Compound; Space group; Case; Method; Calculated band-gap energy [eV]; experiment
tetragonal NiSrSi; P4/nmm, no. 129; +1% biaxial strain in the (001) plane; HSE06; 0.00; -
tetragonal In5AuS4Se4; P-42m, no. 111; -; DD-r2SCANH; 1.12; -
Cs2CaMgAs2; P-4m2; -; SOGGA; 1.27; -
orthorhombic InHg2KSe4; I222, no. 23; -; sX-LDA; 1.56; -
KCd2InSe4; I-42m; -; sX-LDA; 1.43; -
orthorhombic Cu3Ni; Pmmm, no. 47; -; HISS; 0.00; Cu0.75Ni0.25 (alloy, Fm-3m): band gap = 0 eV (metallic, no gap)
hexagonal AlAuHf; P63/mmc, no. 194; on the lattice of NbAuAl; HSE12; 0.00; -
monoclinic SnGa3AlAs2Se; Cm, no. 8; -; HSE06; 1.09; -
Cd2SiO4; I-42d; -; revTPSS; 1.67; -
orthorhombic Ti3Se; Cmcm, no. 63; -; optB88-vdW; 0.00; -
In3AlSb4; Pm; -; HSE06; 0.72; -
rhombohedral MgSn4Se2Te3; R3m, no. 160; -; PBEsol+U; 0.00; -
MgGeN2; I-42d; -; HSE06@PBE; 3.89; MgGeN2 (Pna21): band gap = 4.28 eV (film, optical transmittance)
cubic BAs; F-43m, no. 216; at 3 GPa; DSH; 1.90; BAs (cubic, F-43m) at ambient pressure: band gap = 1.81 eV
rhombohedral ZnSiAs2; R3m, no. 160; -; MGGAC; 0.00; ZnSiAs2 (chalcopyrite, I-42d): band gap = 1.7 eV (298 K)
monoclinic BiScSb2Se2Te4; Pm, no. 6; +1.5% biaxial strain in the (010) plane, other dimensions held; vdW-DF-C09; 0.61; -
Sc2S3; C2/c; -; HSE06; 1.94; Sc2S3 (Fddd): band gap = 2.8 eV
SnB2ZrS3O3; P1; -; PBE0-1/3; 4.21; -
rhombohedral InTi2N; R3m, no. 160; -; HSE06; 0.00; InTi2N (Cr2AlC type, P63/mmc): band gap = 0 eV (a metal, no gap)
orthorhombic NbAg3S2Te2; Cmm2, no. 35; -; M06-SX; 2.02; -
Li3Tl2Br5; C2/m; -0.5% biaxial strain in the (001) plane; r2SCAN; 3.54; -
orthorhombic Ni4CoFeTa2; Cmmm, no. 65; -; r2SCAN+rVV10; 0.00; -
AlB2-type TaB2; P6/mmm, no. 191; -; rev-vdW-DF2; 0.00; band gap = 0 eV (metallic, no gap)
tetragonal BeZnSe2; I-42d, no. 122; +1.5% shear strain between [110] and [001]; DD-r2SCANH; 4.03; -